First-principles data

| crystal | space group | functional | calculated lowest direct bandgap [eV] | observed |
|---|---|---|---|---|
| tetragonal CdF2 (cadmium(II) fluoride) | P42/mnm | DFT-HSE06 | 4.971 | CdF2 (Fm-3m): smallest direct gap = 8.4 eV |